Calculated properties

At the HSE06@PBE level, ordered Sn₀.₅Si₀.₅O₂ (Cmmm) shows a calculated E_g (direct) of 3.696 eV.

At the r2SCAN level, zinc-blende aluminum arsenide (F4̄3m) shows a calculated E_g (direct) of 2.370 eV. In the lab, it shows a smallest direct gap of 3.02 eV.

According to HSEsol, the (11-20) surface of GaAlAsSb (P3m1) (4.2 Å film) has a calculated E_g (direct) of 2.290 eV.

At the PBE level, the (11-20) surface of Ga3As2Sb (P3m1) (6.3 Å film) shows a calculated E_g (direct) of 0.547 eV.

According to PBE0@PBE, Hf₂ZrSe₆ (C2/m) has a calculated E_g (direct) of 1.891 eV.

At the HSE06@PBE level, a (112̄0)-oriented surface of alpha-germanium telluride (R3m) (10.4 Å thick layer) shows a calculated E_g (direct) of 1.188 eV.

At the PBE level, the (11-20) surface of CdZnSe2 (R3m) (8.4 Å film) shows a calculated E_g (direct) of 1.544 eV. As measured, bulk CdZnSe2 (alloy, F-43m) has a band gap of 2.1 eV (experimental value quoted from Adachi's 2009 compilation).

At the HSE06 level, the (10-11) surface of TiO2 (P6222) (7.8 Å film) shows a calculated E_g (direct) of 5.230 eV. Experiment gives bulk TiO2 (anatase, I41/amd) a smallest direct gap of 3.5 eV.

At the PBEsol level, a (112̄0)-oriented surface of ordered CuIn₀.₅Al₀.₅O₂ (P3̄m1) (7.7 Å thick layer) shows a calculated E_g (direct) of 0.360 eV.

According to HSE06@PBE, a sheet of TlI (Cmcm) (3 layers) has a calculated E_g (direct) of 2.772 eV. As measured, bulk TlI (Cmcm) has a band gap of 2.8 eV.

At the LDA level, Janus SnSSe shows a calculated E_g (direct) of 1.110 eV.

According to HSE06, a (112̄0)-oriented surface of wurtzite Si₀.₅Ge₀.₅ (7.8-Å-thick slab passivated with hydrogen) has a calculated E_g (direct) of 2.859 eV.

At the HSE06@PBE level, a (100)-oriented surface of InGaAlN₃ (P2₁) (9.8 Å thick layer) shows a calculated E_g (direct) of 2.570 eV.

At the PBE0@PBE level, InAl₂N₃ (Cmc2₁) shows a calculated E_g (direct) of 4.125 eV.

At the HSE06@PBE level, YAl₃N₄ (C2/m) shows a calculated E_g (direct) of 3.488 eV.

According to PW91, a (100)-oriented surface of θ-alumina (C2/m) (17.4 Å thick layer) has a calculated E_g (direct) of 4.455 eV. Measurements on bulk Al2O3 (hR10, R-3c) find a band gap of 8.7 eV (ceramic, >99% purity).

At the PBE0@PBE level, a (112̄0)-oriented surface of PbSnSSe (R3m) (8.5 Å thick layer) shows a calculated E_g (direct) of 2.338 eV.

According to HSE06@PBE, Cs2ZrI6 (Fm-3m) has a calculated E_g (direct) of 2.919 eV.

At the HSE06@PBE level, a (100)-oriented surface of tetragonal zirconia (7.2 Å thick layer) shows a calculated E_g (direct) of 5.414 eV. In the lab, ZrO2 (tetragonal, P42/nmc) shows a smallest direct gap of 5.87 eV (film, nanostructure, 5 nm layers in Al2O3 nanolaminate, Al2O3 absorption subtracted, optical transmission and reflection).

According to HSE06@PBE, a (100)-oriented surface of SrCa₂F₆ (I4/mmm) (7.8 Å thick layer) has a calculated E_g (direct) of 7.636 eV.

According to LDA, a (010)-oriented surface of ordered Mg₀.₅Zn₀.₅O (Pmc2₁) (16.8 Å thick layer) has a calculated E_g (direct) of 1.788 eV. When Mg0.5Zn0.5O (alloy, P63mc) is measured, the band gap is 4.5 eV (film).

At the r²SCAN+D3(BJ) level, a nanosheet of β-indium monoselenide (thickness 1 layer) shows a calculated E_g (direct) of 2.100 eV. As measured, InSe (P63/mmc) has a band gap of 1.34 eV (as the energy of the lowest free exciton, at 17 K, by optical absorption, on a single crystal).

According to HSE06@PBE, a (112̄0)-oriented surface of Zn₂PI (R3m) (6.0 Å thick layer) has a calculated E_g (direct) of 2.924 eV.

At the PBE level, a (112̄0)-oriented surface of GaAlO₃ (R3c) (7.4 Å thick layer) shows a calculated E_g (direct) of 2.144 eV. Experiment gives GaAlO3 (alloy, R-3c) a band gap of 6.45 eV (film, XPS energy-loss onset).

At the LDA level, a (112̄0)-oriented surface of ordered Ga₀.₅Al₀.₅P₀.₅Sb₀.₅ (R3m) (6.2 Å thick layer) (remark: doubtful: the gap is so narrow that the bands may be crossed or inverted) shows a calculated E_g (direct) of 0.120 eV.

According to BLYP, NaBeAs (P63/mmc) has a calculated E_g (direct) of 1.348 eV.

At the HSE06 level, Sb2Se2Te (R-3m) shows a calculated E_g (direct) of 0.687 eV.

According to PBEsol, a (110)-oriented surface of Sc₂YN₃ (I4/mmm) (4.6 Å thick layer) has a calculated E_g (direct) of 0.276 eV.

At the PBE0@PBE level, the (110) surface of orthorhombic tridymite (SiO2) (C2221) (4.4 Å film) shows a calculated E_g (direct) of 8.108 eV. As measured, bulk SiO2 (P42/mnm) has an optical gap of 8.75 eV (single crystal, 290 K, optical absorption threshold).

At the PBE level, a (112̄0)-oriented surface of NaSnP (P6₃mc) (3.8 Å thick layer) shows a calculated E_g (direct) of 0.740 eV.

At the r2SCAN level, the (100) surface of InI (Cmcm) (7.1 Å film) shows a calculated E_g (direct) of 2.164 eV.

According to PW91, the (11-20) surface of NaHFCl (R3m) (8.1 Å film) has a calculated E_g (direct) of 5.091 eV.